First-principles data

compound & symmetry & case & method & result & observed \\
\hline
Sr3Al2O6 & I4/mmm & -1.2% biaxial strain in the (100) plane & HSE06 & computed smallest direct gap 3.928 eV & unstrained Sr3Al2O6 (Pa-3): band gap = 6.3 eV \\
ordered PbS$_{0.5}$Se$_{0.5}$ & No. 31 & - & r2SCAN & computed smallest direct gap 0.689 eV & PbS0.5Se0.5 (alloy, Fm-3m): band gap = 0.33 eV (300 K) \\
ordered Sn$_{0.75}$Si$_{0.25}$SSe & No. 10 & on the lattice of Sn3GeS4Se4 & HSE06+D3(BJ) & computed smallest direct gap 1.740 eV & - \\
CaPb2Hf3O9 & Cmmm & at 1.5 GPa & r2SCAN+rVV10 & computed smallest direct gap 3.579 eV & - \\
F8 Ge2 Zr1 & No. 12 & +1% uniaxial strain along [010] & HSE06 & computed smallest direct gap 5.709 eV & - \\
C$_{20}$H$_{14}$N$_{2}$ & No. 2 & - & HSE06+D3 & computed smallest direct gap 3.007 eV; orientationally averaged effective hole mass (harmonic average) 3.044 m_0 & - \\
ZrMoWO8 & Cm & at 3 GPa & HSE12s & computed smallest direct gap 4.739 eV & - \\
copper aluminum sulfide & No. 160 & - & PBE0 & computed smallest direct gap 1.557 eV; median of the energy distribution of optical transitions 7.819 eV & CuAlS2 (chalcopyrite, I-42d): band gap = 3.49 eV (direct) \\
C$_{14}$H$_{14}$N$_{4}$O$_{4}$ & No. 2 & - & HSE06+D3 & computed smallest direct gap 3.196 eV & - \\
Cd1 K1 S4 Tl1 Zr1 & No. 23 & - & TPSSh & computed smallest direct gap 3.253 eV & - \\
lanthanum scandate & No. 167 & on the lattice of LaAlO3 & HSE06 & computed smallest direct gap 6.260 eV & unstrained LaScO3 (Pnma): band gap = 6.0 eV (onset of optical conductivity) \\
silicon dioxide & No. 40 & at 4 GPa & r2SCAN & computed smallest direct gap 6.791 eV & SiO2 (P42/mnm) at ambient pressure: optical gap = 8.75 eV (single crystal, 290 K, optical absorption threshold) \\
Pd1 S1 Sr1 & No. 109 & - & PBEsol0 & computed smallest direct gap 1.645 eV & - \\
C$_{6}$H$_{4}$ClNO & No. 4 & at 1 GPa & M06-HF & computed smallest direct gap 9.143 eV & - \\
alpha-niobium dioxide & - & at 3 GPa & HSE06 & computed smallest direct gap 1.610 eV & - \\
cubic antiperovskite Sr$_{3}$SnO & - & +3% shear strain between [110] and [001] & HSE06 & computed smallest direct gap 0.207 eV; energy relative to the unstrained structure 3.267 meV atom⁻¹; shear stress component 1.285 GPa & - \\